DFT results

RhAu8 (I4/mmm) | PET-OMat-S (machine-learned potential) | cell volume per atom 17.5 Å³ per atom
Fe₃Co₂Pt (P-3m1) | DFT-r2SCAN | cell volume per atom 12.4 Å³ per atom
Sc₂FeZnB (C2/m) | DFT-PBEsol | cell volume per atom 15.6 Å³ per atom
Al4BN4P (Cm) | DFT-PBEsol | cell volume per atom 10.7 Å³ per atom
ScHf₂Zr₄ (R-3m) | DFT-r2SCAN | cell volume per atom 23.3 Å³ per atom
Ba₂NiZn (R3m) | DFT-r2SCAN | cell volume per atom 35.8 Å³ per atom
TaIrGe (Pnma) | DFT-PBEsol | cell volume per atom 15.3 Å³ per atom
Fe3Pt (P63/mmc) | PET-OMat-S (machine-learned potential) | cell volume per atom 13.0 Å³ per atom; vs experiment: Fe3Pt (Pm-3m): volume 14.49 Å³/atom (diffraction)
α-Sr₂VO₄ (I4/mmm) | DFT-PBEsol | cell volume per atom 12.8 Å³ per atom; vs experiment: volume 13.22 Å³/atom (diffraction)
YScAl₂ (P4/mmm) | DFT-PBEsol | cell volume per atom 20.7 Å³ per atom
Mg₂ZnCd₂HgTe₆ (Cm) | DFT-PBEsol | cell volume per atom 32.9 Å³ per atom
Zn₄SSe₂Te (Amm2) | MACE-MPA-0 (machine-learned potential) | cell volume per atom 24.2 Å³ per atom
LuSc5Se4S4 (P-1) | MACE-MPA-0 (machine-learned potential) | cell volume per atom 21.8 Å³ per atom
Sr₃Ta₂O₈ (R-3m) | DFT-r2SCAN | cell volume per atom 15.8 Å³ per atom
RbK₃Na₂As₂ (P3m1) | r2SCAN+rVV10 | cell volume per atom 32.5 Å³ per atom
Cd₂Hf₂Pt₃ (Cm) | DFT-PBEsol (remark: doubtful: it relaxed to a cell whose proportions differ from the given one's by over 8%) | cell volume per atom 18.7 Å³ per atom